Computed values

(100)-oriented orthorhombic LiAgF2 surface [Pmn21], 9.4 Å slab | rSCAN | VBM depth below vacuum 6.29 eV
Sn2SSe [R-3m], (11-20) surface, 8.3 Å film | HSE06 | VBM depth below vacuum 4.84 eV
(010)-oriented monoclinic SnGeSiN4 surface [P21/m], 6.2 Å slab | PBE | VBM depth below vacuum 5.69 eV
PbSeO3 [P21/m], (001) surface, 6.4 Å film | PBE | VBM depth below vacuum 5.97 eV
α-germanium selenide, atomically thin sheet, N = 2 layers | rev-vdW-DF2 | VBM depth below vacuum 4.70 eV [measured: GeSe (orthorhombic (GeS-type, Pnma)): ionisation energy 5.47 eV (photoemission)]
(11-20)-oriented trigonal In2AlP3 surface [P3m1], 4.1 Å slab | HSE06@PBE | VBM depth below vacuum 6.03 eV
Ga6Se5S, As_Se (site 5 of 5) in a sheet, on 1 of 15 sublattice sites | r²SCAN (remark: doubtful) | VBM depth below vacuum 5.85 eV
calcium chloride, (111)-cut slab, ca. 8 Å thick, outermost chlorine exchanged for bromine | PBE | VBM depth below vacuum 7.77 eV
Pt3SSe5, atomically thin sheet | LDA (remark: doubtful) | VBM depth below vacuum 5.87 eV
Bi4Sb2Te9, sheet | LDA | VBM depth below vacuum 5.41 eV
alpha-quartz SiO2 [P3221], (0001) surface, 9.2 Å film | LDA | VBM depth below vacuum 8.65 eV [measured: SiO2 (amorphous): ionisation energy 9.4 eV]
(100)-oriented tetragonal ordered AlP0.8As0.2 surface [I-4], 13.2 Å slab | revPBE | VBM depth below vacuum 4.98 eV
Ga3Al2As2Sb3 [Cm], (010) surface, 6.3 Å film | PBEsol | VBM depth below vacuum 4.92 eV
HAlO2, atomically thin sheet | WC | VBM depth below vacuum 5.94 eV
ordered Mg0.5Zn0.5Se, (11-20)-cut slab, film thickness ~10 Å | HSE06@PBE | VBM depth below vacuum 6.61 eV
(100)-oriented t-zirconia surface, 5.4 Å slab | LDA | VBM depth below vacuum 5.32 eV
(001)-oriented monoclinic yttrium niobate surface [P2/c], 7.9 Å slab | PW91 | VBM depth below vacuum 7.07 eV
MgZnO2 [P3m1], (11-20) surface, 6.5 Å film | PBE | VBM depth below vacuum 5.53 eV
(110)-oriented zinc blende silicon carbide surface, H-passivated thin film, t = 9.3 Å | LDA | VBM depth below vacuum 5.24 eV
(110)-oriented monoclinic YSc4N5 surface [C2/m], 9.1 Å slab | PBE | VBM depth below vacuum 3.43 eV
(010)-oriented monoclinic Sc2InAlN4 surface [C2/m], 6.4 Å slab | LDA | VBM depth below vacuum 4.05 eV
(100)-oriented tetragonal lanthanum copper oxytelluride surface [P4/nmm], 4.1 Å slab | PBEsol | VBM depth below vacuum 3.59 eV
BPC2, (110)-cut slab, thickness ≈ 11 Å, indexed as {112} in the underlying tetragonal cell | LDA | VBM depth below vacuum 5.22 eV
Cd2AsCl [P3m1], (11-20) surface, 9.0 Å film | HSE06 | VBM depth below vacuum 5.53 eV
(001)-oriented rock salt potassium fluoride surface, 5.4 Å slab | TPSS | VBM depth below vacuum 5.93 eV [measured: KF (Fm-3m): ionisation energy 10.44 eV (photoelectric threshold)]
GeSb2Se2Te2, neutral V_Se (next to 3 Sb) in a sheet, simulation box of 28 atoms | LAK (remark: doubtful) | VBM depth below vacuum 5.90 eV
(010)-oriented monoclinic In3PAsSb surface [Cm], 8.9 Å slab | HSE06 | VBM depth below vacuum 5.26 eV
TlGeF3, atomically thin sheet | PBEsol | VBM depth below vacuum 6.24 eV
monoclinic ordered Sn0.5Ge0.5Se [P21/m], atomically thin sheet, 1 monolayer | LDA | VBM depth below vacuum 4.74 eV
CaF2, (111) film, about 9 Å thick, with Br for the outermost F | MS2 | VBM depth below vacuum 7.77 eV
(11-20)-oriented rhombohedral bismuth surface, 6.9 Å slab | PBE | VBM depth below vacuum 4.44 eV
(11-20)-oriented trigonal lithium thiogallate surface [P3m1], 3.8 Å slab | LDA | VBM depth below vacuum 6.64 eV